Calculated properties

Task: estimate the HSE06 result for CuAl2-type Fe₂B (at 4 GPa).
Answer: computed band gap 0.0 eV
Measurements on Fe2B (I4/mcm) at ambient pressure find a band gap of 0 eV (a metal, no gap).

Q: What does MS-B86bl give for MgEu₃Se₂Te₂ (R3m, #160)?
A: The density of states within about 0.2 eV of the Fermi level is 1.376 states/eV per atom, the spin polarisation near the Fermi level is 99.80 % and the largest spin moment on one atom is 6.635 μB.

Task: estimate the PBE0 result for anticotunnite Li₂O (+1.2% biaxial strain in the (001) plane).
Answer: computed band gap 8.1 eV
Measurements on unstrained Li2O (Fm-3m) find an optical gap of 6.6 eV (optical absorption).

Task: estimate the rVV10 result for Ti₂ZrS₂Se₄ (P3m1, #156).
Answer: lowest optical phonon at the zone centre (negative if imaginary) 24.29 cm⁻¹